* ZrSc2Te4 (Cmmm): HSE06 theoretical VBM–CBM gap 0.00 eV
* ZrNiSi4 (R-3m): LDA (VWN) N(E) within ~0.2 eV of EF 0.289 states/eV per atom
* TiIn2CaO6 (R3): r²SCAN static εr 16.9
* SiBiTe3 (P-31m): LC-ωPBE theoretical minimum direct band gap 5.376 eV; vs expt.: SiBiTe3 (R-3): band gap 0.25 eV (infrared absorption edge)
* AgSb3S6 (C2/m): HISS electron effective mass m* 0.43 m_0
* Ga2MgGe2 (I4/mmm): MACE-MPA-0 (machine-learned potential) V/N 21.0 A^3/atom
* Be3CdS3Se (Pmm2), ε = +3% along [100], all other strain components zero: DD-RSH-CAM theoretical minimum direct band gap 4.071 eV
* HfTiSSe3 (P3m1): TM N(E) within ~0.2 eV of EF 0.128 states/eV per atom
* SnCuAg (Imm2): OFR2 N(E) within ~0.2 eV of EF 0.307 states/eV per atom, average band velocity magnitude at EF 10.01 10⁵ m/s
* Ag4SiGeSe6 (Cm): PET-OMat-S (machine-learned potential) frequency of the lowest Γ-point optical mode (negative values denote imaginary frequencies) 24.54 cm⁻¹
* WFe4 (I4/mmm): GGA-PBEsol theoretical VBM–CBM gap 0.00 eV
* matlockite-type BaFI: PET-MAD-S 1.6 (machine-learned potential) direction-averaged lattice contribution to the thermal conductivity at 300 K 1.509 W/mK, κ_lat ⊥ c at 300 K 1.818 W/mK, κL,c(300 K) 0.890 W/mK, average κL at 300 K (isotopically pure) 1.510 W/mK
* ScIn2Cu3O6 (C2/m): GGA-PBEsol E_form -1.55 eV per atom
* Pd4NbHf (Pmmm): HSE06 (remark: doubtful: it includes the strain energy of another functional's geometry) E_form -0.75 eV per atom
* AlAuHf (F-43m), -0.5% isotropic strain within the (001) plane: HSE06 theoretical VBM–CBM gap 0.95 eV
* Mg3CdS2Te2 (Pm), -0.75% isotropic strain within the (001) plane: r²SCAN energy relative to the unstrained structure 0.826 meV atom⁻¹, average in-plane normal stress (+ tensile, − compressive) -0.630 GPa